Q: What does PET-MAD-S 1.6+D3(BJ) (machine-learned potential) give for Ga4TeSe2S in P3m1?
A: The shear modulus (VRH average) is 19.99 GPa, the Young's modulus E in the Hill approximation is 49.56 GPa, the elastic stiffness constant C$_{11}$ is 93.50 GPa, the elastic stiffness constant C$_{12}$ is 24.46 GPa, the elastic stiffness constant C$_{13}$ is 10.35 GPa and the elastic stiffness constant C$_{33}$ is 38.89 GPa.

Task: estimate the revPBE result for monoclinic PdNi$_{3}$Si$_{4}$ in Pm.
Answer: DOS within ~0.2 eV of E$_{F}$ 0.294 states/eV per atom

Task: estimate the HSE03 result for monoclinic MnPS$_{3}$ in C2/m.
Answer: net magnetic moment μ 0.0 Bohr magnetons per atom

Q: What does BLYP give for orthorhombic Mg$_{2}$Cu$_{3}$O$_{5}$ in Imm2 (remark: doubtful: it includes the strain energy of another functional's geometry)?
A: The ΔE$_{f}$ is -1.4 eV/atom.

Task: estimate the PBE result for orthorhombic Ag$_{2}$YTe$_{2}$F in Cmmm.
Answer: volume per atom 27 Å3/atom

Task: estimate the r²SCAN+rVV10 result for HfTiSi4 in Amm2.
Answer: DOS within ~0.2 eV of E$_{F}$ 0.211 states/eV per atom

Task: estimate the HSE06@PBE result for monoclinic InAl$_{3}$NAs$_{3}$ in Cm ((001) in-plane biaxial strain of +2%).
Answer: calculated band gap E$_{g}$ 1.1 eV

Task: estimate the PBE result for trigonal NbWAl$_{10}$ in P312 ((0001) in-plane biaxial strain of +0.75%).
Answer: energy relative to the unstrained structure 1.339 meV atom⁻¹ and ⟨σ$_{∥}$⟩ (tension positive) 1.721 GPa

Q: What does PBEsol give for MnO2 in Fd-3m (-2.25% biaxial strain in the (001) plane)?
A: The maximum spin magnetic moment on a single atom is 2.795 μB, the energy relative to the unstrained structure is 6.971 meV atom⁻¹ and the ⟨σ$_{∥}$⟩ (tension positive) is -4.396 GPa.
Experimentally, unstrained MnO2 (P42/mnm) has an ordered moment of 2.34 μB (for Mn).

Q: What does PBE give for SiC in P63/mmc (+2% uniaxial strain along [11-20], other dimensions held)?
A: The nearest-neighbor distance averaged over all atoms is 2.038 Å, the minimum first-shell coordination distance d$_{min}$ of C is 2.038 Å and the distance from carbon to the furthest atom in its first coordination sphere is 2.061 Å.

Task: estimate the PBE result for MnPtGe in P63/mmc (spins alternating (0001) planes).
Answer: lattice parameter along the a axis 4.338 Å, unit-cell parameter c 5.683 Å, volumetric mass density 11.57 g/cm^3 and nearest-neighbor distance averaged over all atoms 2.617 Å

Task: estimate the LDA result for cubic BaBiO$_{3}$ in Pm$\bar{3}$m.
Answer: DOS within ~0.2 eV of E$_{F}$ 0.162 states/eV per atom

Task: estimate the PET-MAD-S 1.6+D3(BJ) (machine-learned potential) result for monoclinic Ga$_{8}$Te$_{3}$Se$_{3}$S$_{2}$ in Pm.
Answer: volume per atom 26 Å3/atom

Q: What does MEAM (force field) give for orthorhombic NiCu$_{3}$ in Pmmm ((001) in-plane biaxial strain of -1.2%)?
A: The volume per atom is 11 Å3/atom.

Q: What does LDA give for rock-salt GeSe in Fm$\bar{3}$m?
A: The volume per atom is 21 Å3/atom.
When GeSe (Pnma) is measured, the volume is 22.91 Å³/atom (diffraction).

Task: estimate the SevenNet-0 (machine-learned potential) result for trigonal B$_{2}$NSb in P3m1 ((0001) in-plane biaxial strain of +2%) (remark: doubtful: it relaxed to a cell whose proportions differ from the given one's by over 8%).
Answer: volume per atom 12 Å3/atom

Task: estimate the PBEsol result for monoclinic CsSrBr$_{3}$ in Cm.
Answer: volume per atom 41 Å3/atom

Task: estimate the HSE06 result for rutile TiO$_{2}$ in P4$_{2}$/mnm (uniaxial [001] strain of +2%).
Answer: calculated band gap E$_{g}$ 3.4 eV
Experiment gives unstrained TiO2 (rutile, P42/mnm) a band gap of 3.0 eV (direct).

Q: What does PBEsol give for orthorhombic Cs$_{2}$Se$_{3}$ in Cmc2$_{1}$?
A: The ΔE$_{f}$ is -0.8 eV/atom.

Q: What does PET-OMAD-S+D3(BJ) (machine-learned potential) give for ScInN2 in R-3m (+3% biaxial strain in the (10-10) plane, other dimensions held)?
A: The lowest optical phonon frequency at Γ (imaginary shown as negative) is 114.7 cm⁻¹.

Task: estimate the PBE result for hexagonal RhCo in P$\bar{6}$m2.
Answer: volume per atom 13 Å3/atom

Task: estimate the PET-OMat-S (machine-learned potential) result for orthorhombic HfWO$_{4}$ in Pmn2$_{1}$ ((001) in-plane biaxial strain of -1.2%) (remark: doubtful: it relaxed to a cell whose proportions differ from the given one's by over 8%).
Answer: energy relative to the unstrained structure 3.018 meV atom⁻¹ and ⟨σ$_{∥}$⟩ (tension positive) -3.223 GPa

Task: estimate the PBE result for TiNbCN in R3m (on the lattice of CrNbCN).
Answer: nearest-neighbor distance averaged over all atoms 2.139 Å and average nearest-neighbor distance at the 6-coordinate Ti site 2.136 Å

Task: estimate the Stillinger-Weber (force field) result for zinc-blende ZnS (at 6 gigapascals).
Answer: volume per atom 19 Å3/atom
As measured, ZnS (F-43m) at ambient pressure has a volume of 19.78 Å³/atom (diffraction).

Q: What does r²SCAN give for orthorhombic TaOTe in Cmmm?
A: The volume per atom is 19 Å3/atom.

Task: estimate the GFN1-xTB (tight binding) result for rhombohedral Al$_{4}$PAs$_{3}$ in R3m.
Answer: shear modulus (VRH average) 30.15 GPa, Young's modulus E in the Hill approximation 78.79 GPa, elastic stiffness constant C$_{11}$ 115.9 GPa, elastic stiffness constant C$_{12}$ 47.81 GPa, elastic stiffness constant C$_{13}$ 39.82 GPa and elastic stiffness constant C$_{33}$ 123.7 GPa

Task: estimate the HSE06@PBE result for trigonal MgCd$_{2}$Te$_{3}$ in P3m1.
Answer: calculated smallest valence-to-conduction band gap at the same k-point 1.778 eV

Q: What does PBE+D3(BJ) give for monoclinic In$_{2}$Ga$_{2}$Se$_{3}$Te in Cm ((100) in-plane biaxial strain of +2%)?
A: The lattice parameter along the a axis is 16.26 Å, the b lattice parameter is 4.069 Å, the unit-cell parameter c is 7.064 Å, the volumetric mass density is 5.270 g/cm^3, the nearest-neighbor distance averaged over all atoms is 2.572 Å and the minimum first-shell coordination distance d$_{min}$ of Se is 2.490 Å.

Task: estimate the PBEsol result for monoclinic OsRuAs$_{4}$ in P2/m (remark: doubtful: it includes the strain energy of another functional's geometry).
Answer: ΔE$_{f}$ -0.3 eV/atom

Q: What does r²SCAN give for HfTa2NbN4 in P3m1 (P3m1 order with 10% unlike pairs) (remark: doubtful: it includes the strain energy of another functional's geometry)?
A: The ΔE$_{f}$ is -1.4 eV/atom.

Task: estimate the r²SCAN+rVV10 result for ScInAlN3 in Cm (remark: doubtful: it includes the strain energy of another functional's geometry).
Answer: ΔE$_{f}$ -1.1 eV/atom

Task: estimate the SevenNet-l3i5 (machine-learned potential) result for Na2SeO in P63mc.
Answer: lowest optical phonon frequency at Γ (imaginary shown as negative) -36.05 cm⁻¹